Calculated properties

[GGA-PBEsol] Ge4 Mg1 O10 Zn1 [C2, #5]: calculated Eg = 2.06 eV
[HSE] Br6 Cs2 Ge1 [Fm-3m, #225], (110)-oriented surface, slab thickness = 7.5 Å: calculated Eg = 2.50 eV
[GGA-PBEsol] Ca2 Cu1 P3 Pt7 [I-4m2, #119], neutral Pt vacancy (V_Pt) (site 3 of 4), calculated in a cell of 26 atoms: D(E) averaged from about 0.4 eV below to about 0.4 eV above EF = 0.427 states/eV per atom
[r²SCAN+SOC] Al2 Mo1 W1 [P4mm, #99], neutral Mo vacancy (V_Mo), calculated in a cell of 32 atoms: D(E) averaged from about 0.4 eV below to about 0.4 eV above EF = 0.455 states/eV per atom
[GGA-PBEsol] NiNb2S4Te2 [C2/m]: D(E) averaged from about 0.4 eV below to about 0.4 eV above EF = 0.259 states/eV per atom
[r²SCAN] Cd5 Mg1 Te6 [R3, #146], neutral native Te interstitial (Te_i), calculated in a cell of 24 atoms: calculated maximum gap around the Fermi energy = 0.604 eV, calculated energy separation between the highest filled and lowest empty states = 0.604 eV
[DFT-LDA] YIn3Te4 [R-3m], neutral Te vacancy (next to 3 In and 3 Y), 32-atom cell, from the pure elements (remark: doubtful: it includes the strain energy of another functional's geometry): E_f = 2.91 eV
[HSE] KTlCdSnTe4 [I222], (010) surface, 8.4 Å film: E_vac − E_VBM = 6.02 eV
[HSE] Au2 Cu2 Sb1 Sn1 [I4mm, #107]: D(E) averaged from about 0.2 eV below to about 0.2 eV above EF = 0.254 states/eV per atom
[TASK] Ac1 Al1 S3 [C2/m, #12], As incorporated on the S sublattice (As_S) (next to 2 Al), 1 in every 18 substituted: total spin magnetic moment of the cell = 0.995 μB, largest local spin magnetic moment μ_spin = 0.335 μB
[r²SCAN+SOC] Ca1 Cl2 I2 Rb2 [I4/mmm, #139]: calculated Eg = 4.49 eV
[GGA-PBEsol] fergusonite LuNbO4 [C2/c], Fe substituting for Nb, 1 in 4: lattice constant a = 6.773 angstrom, lattice parameter b = 10.73 angstrom, lattice parameter c = 4.954 angstrom, mean dopant–neighbour distance over the 4 closest atoms = 1.782 angstrom, ΔV/V (per-atom volumes) = -2.130 %
[GGA-PBEsol] Cd1 Hg2 S3 [Cmc21, #36]: calculated energy separation between the highest filled and lowest empty states = 0.033 eV
[HSE] La4 Sb2 Sn1 [I-42d, #122], Ge incorporated on the Sn sublattice (Ge_Sn), 1 in every 4 substituted: D(E) averaged from about 0.4 eV below to about 0.4 eV above EF = 0.765 states/eV per atom
[r²SCAN] Ti2NbSb, (110) film, about 10 Å thick (on the ordered crystal's own axes), with As for the outermost Sb: E_vac − EF = 4.13 eV
[r²SCAN] Nb1 V5 [P2/m, #10]: D(E) averaged from about 0.4 eV below to about 0.4 eV above EF = 1.533 states/eV per atom
[HSE] Al1 Cu1 Pt2 [I4/mmm, #139], Ga incorporated on the Al sublattice (Ga_Al), 1 in every 8 substituted: D(E) averaged from about 0.4 eV below to about 0.4 eV above EF = 0.196 states/eV per atom
[r²SCAN+rVV10] Ga-III, (110)-oriented surface, slab thickness = 18.0 Å: surface energy = 0.75 J m-2 [measured: Ga (Cmce): mean surface energy 0.77 J/m² (293 K)]
[HSE] Ge1 Se1 [P63/mmc, #194]: volume = 22.5 Å^3/atom [measured: Ge1 Se1 (Pnma): volume 22.91 Å³/atom (diffraction)]
[r²SCAN+SOC] SiSn [Fmmm], (001) surface, 21.9 Å film, hydrogen-capped (remark: doubtful: it includes the strain energy of another functional's geometry): surface energy referenced to the bulk and molecular H2 = 0.820 J m-2
[PET-OMat-S (machine-learned potential)] Fe2 Rh1 Ti1 [F-43m, #216]: volume = 13.3 Å^3/atom
[rVV10] Hg2 S3 Se3 Zn4 [P3m1, #156], Bi incorporated on the Hg sublattice (Bi_Hg) (site 2 of 2), 1 in every 8 substituted (remark: doubtful: it includes the strain energy of another functional's geometry): energy of substitution = 0.58 eV
[HSE] GaAlSe3, Ge substituting for Ga in a sheet, 1 in 6: calculated maximum gap around the Fermi energy = 0.965 eV, calculated energy separation between the highest filled and lowest empty states = 0.888 eV, total spin magnetic moment of the cell = 1 μB, largest local spin magnetic moment μ_spin = 0.216 μB
[r²SCAN+SOC] Bi4 Ga1 In3 [P-43m, #215]: D(E) averaged from about 0.4 eV below to about 0.4 eV above EF = 0.387 states/eV per atom